Computed values

Task: estimate the hybrid DFT (HSE06) result for a neutral Y-on-Al antisite defect (Y_Al) in CaY2AlO [P4/mmm] (30-atom cell).
Answer: DOS within ~0.4 eV of EF 0.494 states/eV per atom

Q: What does r2SCANh give for Cs4MgP2 [R-3m]?
A: The V/N is 46 Å³ per atom.

Q: What does DFT (r2SCAN) give for a neutral missing Zr atom (V_Zr) in Zr4IrGa [I422] (24-atom cell)?
A: The mean radial shift ⟨Δr⟩ of the defect's first neighbours (negative if inward) is -0.057 Å and the max. displacement of host atoms is 0.986 Å.

Q: What does DFT (PBEsol) give for a neutral missing Co atom (V_Co) in Fe2CoAl4 [I4/mmm] (28-atom cell) (remark: doubtful: the average over energy may be far from the value at the Fermi level itself, and can even change the other way)?
A: The DOS within ~0.4 eV of EF is 0.782 states/eV per atom.

Q: What does r2SCAN+rVV10 give for Cr substituting for Mo (site 1 of 3) in Mo3SnS7Te [P3m1] (1 in 9)?
A: The cell length a is 3.326 Å, the lattice parameter c is 25.02 Å, the doped-site bond distance d_avg, averaged over the 6 nearest neighbours is 2.386 Å and the atomic volume change ΔΩ/Ω0 is -0.011 %.

Q: What does DFT (r2SCAN) give for AuIn2SnBi [P3m1]?
A: The ΔEf is 0.0 eV atom⁻¹.

Task: estimate the DFT (r2SCAN) result for Si at the Pd position (Si_Pd) (site 1 of 2) in D022 NbPd3 [I4/mmm] (16.7% Si).
Answer: DOS within ~0.4 eV of EF 0.607 states/eV per atom

Q: What does DFT (PBEsol) give for a neutral Ir-on-Ga antisite defect (Ir_Ga) (next to 4 Ga, 2 Hf and 8 Ir) in HfIr6Ga5 [Immm] (24-atom cell)?
A: The DOS within ~0.4 eV of EF is 0.394 states/eV per atom.

Task: estimate the PET-OMAD-S (machine-learned potential) result for Au8Sn2SiGeSb4 [C2/m] (remark: doubtful: it relaxed to a cell whose proportions differ from the given one's by over 8%).
Answer: ΔEf 0.0 eV atom⁻¹

Task: estimate the DFT (r2SCAN) result for Li2PbGeCl6 [R3].
Answer: V/N 25 Å³ per atom

Q: What does PBEsol+DMFT give for a MnPd2Ga(100) slab [I4/mmm] (4.0 Å film)?
A: The largest screened d-shell local moment in the paramagnetic phase is 4.141 μB and the maximum short-time (τ = 0) d-shell moment is 4.197 μB.

Task: estimate the DFT (PBEsol) result for MgCd4S3TeSe [Pm].
Answer: ΔEf -0.7 eV atom⁻¹

Q: What does DFT (PBEsol) give for a neutral missing Sn atom (V_Sn) (site 2 of 3) in Ba2Pd3AuSn4 [P-4m2] (30-atom cell)?
A: The DOS within ~0.4 eV of EF is 0.565 states/eV per atom.

Q: What does hybrid DFT (HSE06) give for strontium orthostannate (Sr2SnO4) [P42/ncm]?
A: The computed maximum gap around the Fermi energy is 4.608 eV and the computed energy gap between occupied and unoccupied states is 4.608 eV.
Experiment gives Sr2SnO4 (Cmce) an optical gap of 4.6 eV (roughly, at an unstated temperature, by optical absorption).

Q: What does optB88-vdW give for Ba2MgBiO6 [Fm-3m]?
A: The DOS within ~0.4 eV of EF is 0.745 states/eV per atom.

Q: What does DFT (r2SCAN) give for TiIrZnGa [F-43m]?
A: The V/N is 14 Å³ per atom.

Q: What does r2SCAN+rVV10 give for the (10-10) surface of TiMn2O6 [P-31m] (12.4 Å film) (remark: not the ground state)?
A: The maximum local spin moment is 2.571 μB.

Task: estimate the DFT (PBEsol) result for Ca2Zn4AlGe3 [P-4m2].
Answer: DOS within ~0.4 eV of EF 0.199 states/eV per atom

Q: What does hybrid DFT (HSE06) give for a Ni4ZnAl(100) slab [C2/m] (15.3 Å film)?
A: The DOS within ~0.2 eV of EF is 0.455 states/eV per atom.

Q: What does r2SCAN+rVV10 give for Co5NiSe8 [I-4m2]?
A: The DOS within ~0.4 eV of EF is 0.612 states/eV per atom.

Task: estimate the PBEsol+DMFT result for Mn substituting for Sn in CaLa2SnN [P2/m] (1 in 6).
Answer: largest screened d-shell local moment in the paramagnetic phase 3.926 μB and maximum short-time (τ = 0) d-shell moment 3.973 μB

Task: estimate the DFT (PBEsol) result for a (001) slab of Ca2ScO3 (about 10 Å thick ({110} on the underlying cubic axes), with Sr for the outermost Ca).
Answer: DOS within ~0.2 eV of EF 0.257 states/eV per atom

Q: What does DFT (r2SCAN) give for Re2SSeTe2 [P-1]?
A: The hole conductivity effective mass (directional harmonic mean) is 0.581 m_e.

Q: What does r2SCAN-L give for HfZr2NbN4 [R-3m]?
A: The computed band gap is 0.0 eV.